First-principles data

[DFT (r2SCAN)] tetragonal KMg4PAs2 [P4/mmm, no. 123], at 1 GPa: average volume per atom = 23.9 Å³ per atom
[hybrid DFT (HSE06)] tetragonal NaCdAsO4 [I-4, no. 82]: average volume per atom = 16.9 Å³ per atom; vs measured: NaCdAsO4 (Pnma): volume = 13.66 Å³/atom (293 K, diffraction)
[hybrid DFT (HSE06)] Li2Ge2Se3 [C2/m]: average volume per atom = 23.6 Å³ per atom
[DFT (PBEsol)] tetragonal Cs2CdGeO4 [I-4, no. 82]: average volume per atom = 19.2 Å³ per atom
[DFT (PBEsol)] trigonal Ni2In3 [P-3m1, no. 164], -0.75% uniaxial strain along [11-20]: average volume per atom = 17.3 Å³ per atom; vs measured: unstrained Ni2In3 (P-3m1): volume = 17.65 Å³/atom (diffraction)
[r²SCAN+rVV10] BN [P-6m2], +2% uniaxial strain along [1-100]: average volume per atom = 8.9 Å³ per atom; vs measured: unstrained BN (F-43m): volume = 5.91 Å³/atom (diffraction)
[EAM (force field)] monoclinic Co2Cu5Ni5 [C2/m, no. 12]: average volume per atom = 11.3 Å³ per atom
[PET-OMAD-S+D3(BJ) (machine-learned potential)] trigonal HfSnSe4 [P-3m1, no. 164], +2% biaxial strain in the (0001) plane: average volume per atom = 24.0 Å³ per atom